We ran DSH on I-site Cl (Cl_{I}) (3-fold site) in CsTlI4 (P2_1/c) (substitution level 1/16) (remark: doubtful) and found that its theoretical largest energy gap near the Fermi level is 3.081 eV. When Mo-site Ag (Ag_{Mo}) in wolframite-type MgMoO4 (with 25% silver) is calculated with HSE06, the theoretical largest energy gap near the Fermi level is 1.137 eV, the theoretical energy gap between occupied and unoccupied states is 0.717 eV, the M_tot per cell is 1 μB and the maximum atom-resolved spin moment is 0.495 μB. As measured, MgMoO4 (C2/m) has an optical gap of 4.97 eV (the energy at which the edge's Urbach tails converge, from 100 to 500 K, by optical absorption, on a single crystal). We ran DD-PBE0 on a neutral Si vacancy in Hg2SiS4 (I-4) (35-atom cell) and found that its theoretical largest energy gap near the Fermi level is 1.956 eV and its theoretical energy gap between occupied and unoccupied states is 1.956 eV. When a neutral Br vacancy in Zn2PBr (P-4m2) (32-atom cell) is calculated with HSE06, the theoretical largest energy gap near the Fermi level is 1.280 eV, the theoretical energy gap between occupied and unoccupied states is 0.143 eV, the M_tot per cell is 1 μB and the maximum atom-resolved spin moment is 0.026 μB. We ran HSE06 on Ga3Al2BAs6 (P1) and found that its theoretical largest energy gap near the Fermi level is 1.027 eV and its theoretical energy gap between occupied and unoccupied states is 1.027 eV. We ran TASK on Ge3Si5 (I-42m) and found that its theoretical largest energy gap near the Fermi level is 0.955 eV and its theoretical energy gap between occupied and unoccupied states is 0.955 eV. We ran HSE06 on a neutral Se vacancy in LaAgOSe (P4/nmm) (32-atom cell) and found that its theoretical largest energy gap near the Fermi level is 1.763 eV and its theoretical energy gap between occupied and unoccupied states is 1.763 eV. When Li2HfTeO6 (R3) is calculated with DSH, the theoretical largest energy gap near the Fermi level is 6.567 eV and the theoretical energy gap between occupied and unoccupied states is 6.567 eV. In experiments on it, the band gap is 3.98 eV (powder).